Calculated properties

Ra3RuO7 [P4/mbm] by r²SCAN → V/N 16.7 Å³/atom
MnCo2Ga4 [P4/mmm] by r²SCAN → V/N 13.7 Å³/atom
MgBe2Se3 [Cmc21] by HSE06 → V/N 19.8 Å³/atom
barium metaniobate [Pbam] by r²SCAN → V/N 13.9 Å³/atom [experiment: BaNb2O6 (P21/c): volume 13.86 Å³/atom (diffraction)]
BaZnMoF7 [P21/c] by r²SCAN → V/N 13.9 Å³/atom
BaCaAg3 [Cmcm] by r²SCAN → V/N 28.6 Å³/atom
Ba10Bi4O3 [I4/mmm] by r2SCAN+rVV10 → V/N 33.8 Å³/atom
MgHg2Se3 [Cc] by HSE06 → V/N 28.4 Å³/atom
L12 Pt3Ag by r²SCAN → V/N 15.6 Å³/atom [experiment: volume 14.83 Å³/atom (diffraction)]
SrNi2Ge [P63/mmc] by r²SCAN → V/N 19.0 Å³/atom
MgHf2O5 [Cmcm] by r²SCAN → V/N 13.2 Å³/atom
Sr2Mn2CuAs2O2 [I-4m2] by r²SCAN → V/N 17.0 Å³/atom
LiEuSn [P-6m2] by r²SCAN → V/N 26.5 Å³/atom
YPaO4 [I41/amd] by r²SCAN → V/N 12.9 Å³/atom
LaVN3 [C2/m] by r²SCAN → V/N 13.4 Å³/atom
chalcopyrite BeSiAs2 [I-42d] by HSE06 → V/N 18.9 Å³/atom
NaInS2 [R-3m] by r2SCAN+rVV10 → V/N 20.7 Å³/atom [experiment: volume 20.76 Å³/atom (diffraction)]
zincblende magnesium telluride by r²SCAN → V/N 33.8 Å³/atom [experiment: MgTe (P63mc): volume 33.00 Å³/atom (diffraction)]
Ca2Tb3Te6 [C2/m] by r2SCAN+rVV10 → V/N 32.7 Å³/atom
K2CN2 [C2/m] by HSE06 → V/N 18.3 Å³/atom
Zr4NbC4 [I4/m] by r²SCAN → V/N 14.1 Å³/atom
SrSi6N8 [Imm2] by r²SCAN → V/N 11.7 Å³/atom [experiment: volume 11.64 Å³/atom (diffraction)]
Ca2ZnTe2S [Cmc21] by HSE06 → V/N 29.2 Å³/atom
Mg2ZrIn4 [I4/mmm] by r²SCAN → V/N 24.1 Å³/atom
Mg5Ag4Bi [P4/mmm] by r²SCAN → V/N 19.8 Å³/atom
AgMg2GaSe4 [I-42m] by r²SCAN → V/N 25.6 Å³/atom
Hf6C5N [C2/m] by r²SCAN → V/N 12.3 Å³/atom
Cr8Ru [I4/mmm] by r²SCAN → V/N 13.0 Å³/atom
MnNi7 [Fm-3m] by r²SCAN → V/N 10.8 Å³/atom
Li2SrBi2 [P4/nmm] by r2SCAN+rVV10 → V/N 26.6 Å³/atom
AlGeO3 [R-3] by r²SCAN → V/N 9.2 Å³/atom
ordered MgGeAs1.5P0.5 [C2] by r2SCAN+rVV10 → V/N 23.8 Å³/atom